How well do first-principles methods describe CsTmSiS4 (P212121)?

Volume. Calculations give 25.9 Å³/atom with r2SCAN+rVV10, 26.69 Å³/atom with r2SCAN and 26.95 Å³/atom with HSE06. Measurements give 26.38 Å³/atom (diffraction).